We ran PET-OMAD-S (machine-learned potential) on ullmannite-type PdSbS and found that its atomic volume is 19.5 Å^3/atom.
When CoSc3C4 (Immm) is measured, the volume is 11.11 Å³/atom (293 K, diffraction). When CoSc3C4 (Immm) is calculated with PBEsol, the atomic volume is 10.8 Å^3/atom.
When Zn2Mg3O5 (C2/m) is calculated with PBEsol, the atomic volume is 9.5 Å^3/atom.
When In5PAs4 (I-4m2) is calculated with PBEsol, the atomic volume is 27.7 Å^3/atom.